* silver diphosphide (AgP₂) (P2₁/c, #14), under biaxial strain of +2% in the (100) plane, other dimensions fixed: DSH calculated band gap E_g 1.3 eV
* Ca-Mg-Ag compound Ca₄MgAg (P4/mmm, #123): DFT-HSE06 calculated band gap E_g 0.0 eV
* strontium orthovanadate (Sr₃V₂O₈) (R3̄m, #166), (101̄0) plane strained biaxially by -3%: optB88-vdW calculated band gap E_g 3.7 eV; vs experiment: unstrained Sr3V2O8 (R-3m): band gap 3.75 eV (powder, UV-vis diffuse reflectance)
* BeCN2 (I-42d), at 3 GPa: DFT-PBEsol calculated band gap E_g 4.2 eV
* Pb3SeTe2 (Immm), +1% biaxial strain in the (001) plane: rVV10 calculated band gap E_g 0.4 eV
* Nb-Ir-Co compound Nb₂IrCo₅ (Amm2, #38): HISS calculated band gap E_g 0.0 eV
* Ti-Ag-Al compound TiAgAl (P6₃/mmc, #194): DFT-r2SCAN calculated band gap E_g 0.0 eV
* rubidium mercury aluminum fluoride (RbHgAlF₆) (P312, #149): DFT-PBEsol calculated band gap E_g 3.2 eV
* Ba-Au-Bi compound Ba₂AuBi (Fm3̄m, #225): DFT-HSE06 calculated band gap E_g 0.8 eV
* sodium lithium magnesium selenide (NaLiMgSe₂) (P3m1, #156), with the lattice vectors of NaLiMgS₂: DFT-HSE06 calculated band gap E_g 3.6 eV
* InGaAl4As6 (P3m1): DFT-HSE06 calculated band gap E_g 1.4 eV
* beta-dichromium nitride (P3̄1m, #162): SCAN+rVV10 calculated band gap E_g 0.0 eV; vs experiment: band gap 0 eV (metallic, no gap)
* Ti-Al compound TiAl₅ (Amm2, #38): DFT-HSE06 calculated band gap E_g 0.0 eV
* GaAl₄P₃Se₃ (Pmm2, #25): AM05 calculated band gap E_g 1.0 eV
* Ga₆InP₄Sb₃ (Cm, #8): TASK calculated band gap E_g 0.8 eV
* ordered PtSe₀.₇₅S₀.₂₅ (I4̄2m, #121): HISS calculated band gap E_g 1.9 eV
* Sn₂ZrSe₄Te₂ (P3m1, #156), (0001) plane strained biaxially by -0.75%: HSE06+D3(BJ) calculated band gap E_g 0.0 eV
* orthorhombic germanium selenide, under uniaxial strain of +1% in the [010] direction: sX-LDA calculated band gap E_g 1.2 eV; vs experiment: unstrained GeSe (Pnma): band gap 1.2 eV (optical)
* yttrium indium aluminum nitride (YInAl₂N₄) (I4̄, #82), (001) plane strained biaxially by +3%: B3PW91 calculated band gap E_g 3.2 eV
* dolomite MgCaC₂O₆ (R3̄, #148): HISS calculated band gap E_g 8.3 eV
* magnesium zirconium nitride (MgZrN₂) (R3̄m, #166), (0001) plane strained biaxially by +1%: DFT-HSE06 calculated band gap E_g 2.1 eV
* Rb3CO3F (P63/m): DFT-HSE06 calculated band gap E_g 4.9 eV
* magnesium aluminum selenide (MgAl₂Se₄) (I4̄2m, #121), (001) plane strained biaxially by +1.5%: GW (G₀W₀@r2SCAN) calculated band gap E_g 3.7 eV
* Co2AgSn4 (R-3m): BLYP calculated band gap E_g 0.0 eV
* ordered Sc₀.₅Al₀.₅N (Pmc2₁, #26), under uniaxial strain of +0.75% in the [010] direction: DD-r2SCANH calculated band gap E_g 3.1 eV
* Al₂GaP₂As (P3m1, #156), pressurized to 0.5 GPa: GW (G₀W₀@HSE06) calculated band gap E_g 2.3 eV
* ordered Sc₀.₈Al₀.₂N (I4/m, #87): HISS+SOC calculated band gap E_g 1.9 eV
* Mo-Al compound MoAl₄ (R3̄m, #166): DFT-r2SCAN calculated band gap E_g 0.0 eV
* GeSi₅ (Imm2, #44): HSE03 calculated band gap E_g 1.0 eV
* scandium indium nitride (Sc₂InN₃) (P3̄m1, #164), pressurized to 4 GPa: r2SCAN0 calculated band gap E_g 3.1 eV
* iron copper sulfide (FeCu₄S₄) (I4̄2m, #121), under uniaxial strain of +2% in the [001] direction: HISS calculated band gap E_g 0.0 eV
* Ra₂NaO₆Br (Fm3̄m, #225), under biaxial strain of -1.5% in the (001) plane, other dimensions fixed: TASK calculated band gap E_g 2.3 eV